## Y6Ir4AgAu [I4/mmm]
HSEsol results
volume: 20.4 Å³ per atom

## ZrIrGa$_5$ [P4/mmm, #123], biaxially strained by -2% in the (001) plane
r²SCAN results
volume: 16.6 Å³ per atom

## CrPt$_2$In [P4/mmm, #123], biaxially strained by +1.2% in the (001) plane
MACE-MPA-0 (machine-learned potential) results
volume: 16.6 Å³ per atom

## MnCoPtAl [F-43m, #216]
GGA-PBEsol results
volume: 12.9 Å³ per atom

## Sc2Sn2O7 [Fd-3m]
GGA-PBEsol results
volume: 11.7 Å³ per atom

## Ni$_2$CuSn [Ama2, #40], at p = 4 GPa
HSE06 results
volume: 12.7 Å³ per atom
measured: Ni2CuSn (Fm-3m) at ambient pressure: volume = 13.05 Å³/atom (diffraction)

## WMo$_3$VC$_5$ [Amm2, #38], uniaxial strain ε = -2% along [001]
GGA-PBEsol results
volume: 9.9 Å³ per atom

## Fe$_4$Co [C2/m, #12]
EAM (force field) results
volume: 11.6 Å³ per atom

## Ti$_4$RuPt [P4/mmm, #123]
optPBE-vdW results
volume: 15.7 Å³ per atom

## MgAu$_2$Ga [P6$_3$/mmc, #194], biaxially strained by +1.5% in the (11-20) plane
r²SCAN results
volume: 18.3 Å³ per atom
measured: unstrained MgAu2Ga (P63/mmc): volume = 17.91 Å³/atom (297 K, diffraction)

## C14 TaCo$_2$, biaxially strained by +1% in the (0001) plane
AM05 results
volume: 12.3 Å³ per atom
measured: unstrained TaCo2 (Fd-3m): volume = 12.59 Å³/atom (diffraction)

## IrCo$_2$NiGa$_4$ [R-3m, #166]
HSE06 results
remark: doubtful
volume: 12.9 Å³ per atom

## Zr$_2$NbVO$_8$F$_2$ [Cm, #8]
GGA-PBEsol results
volume: 14.0 Å³ per atom

## C$_4$H$_9$N$_7$ [P2$_1$/m, #11], at p = 6 GPa
MACE-MPA-0+D3(BJ) (machine-learned potential) results
remark: doubtful: it relaxed to a cell whose proportions differ from the given one's by over 8%
volume: 8.0 Å³ per atom
measured: C4H9N7 (P21/m) at ambient pressure: volume = 9.42 Å³/atom (273 K, diffraction)

## Ga$_5$Al$_3$AsSb$_7$ [Pmm2, #25]
LDA results
volume: 27.6 Å³ per atom

## NiPt$_3$Si$_8$ [Pm-3m, #221], biaxially strained by +2.4% in the (110) plane
r²SCAN results
volume: 15.6 Å³ per atom

## K$_2$TaBr$_6$ [Fm-3m, #225]
WC results
volume: 30.4 Å³ per atom

## Sr2CaBi2 [Cmc21]
r²SCAN results
remark: doubtful: it relaxed to a cell whose proportions differ from the given one's by over 8%
volume: 39.5 Å³ per atom

## Hf$_3$S$_5$Te [P3m1, #156]
r2SCAN+D3(BJ) results
volume: 23.5 Å³ per atom

## RuFe2AlC [P4/mmm]
GGA-PBEsol results
volume: 11.1 Å³ per atom

## Al$_3$VC$_2$P$_2$ [P-3m1, #164]
HSEsol results
volume: 11.6 Å³ per atom

## antimony trichloride [Ama2, #40]
r2SCAN+D3(BJ) results
remark: doubtful: it relaxed to a cell whose proportions differ from the given one's by over 8%
volume: 32.9 Å³ per atom

## bcc Ar [Im-3m]
rVV10 results
remark: doubtful: two programs disagree under rVV10
volume: 35.3 Å³ per atom

## Sr4GaSi3 [Pmm2]
MACE-MPA-0 (machine-learned potential) results
volume: 28.5 Å³ per atom

## SrMnP [P4/nmm, #129], at p = 4.5 GPa
SevenNet-l3i5 (machine-learned potential) results
remark: doubtful: it relaxed to a cell whose proportions differ from the given one's by over 8%
volume: 19.6 Å³ per atom

## Pd$_6$Te$_5$S [R32, #155]
HSE06 results
volume: 20.5 Å³ per atom

## GdPt$_3$Ge [P4mm, #99]
OFR2 results
volume: 18.5 Å³ per atom

## MnP-type nickel monosilicide [Pnma, #62]
r²SCAN results
volume: 11.9 Å³ per atom
measured: volume = 12.09 Å³/atom (diffraction)

## MnPd$_5$ [Amm2, #38]
GGA-PBEsol results
volume: 14.4 Å³ per atom

## CsLiTlBi [R3m]
r²SCAN results
volume: 37.8 Å³ per atom

## PbCd$_3$S$_4$ [Pm, #6]
LAK results
volume: 28.8 Å³ per atom

## TaW$_3$Se$_5$Te$_3$ [P3m1, #156]
r2SCAN+rVV10 results
volume: 23.1 Å³ per atom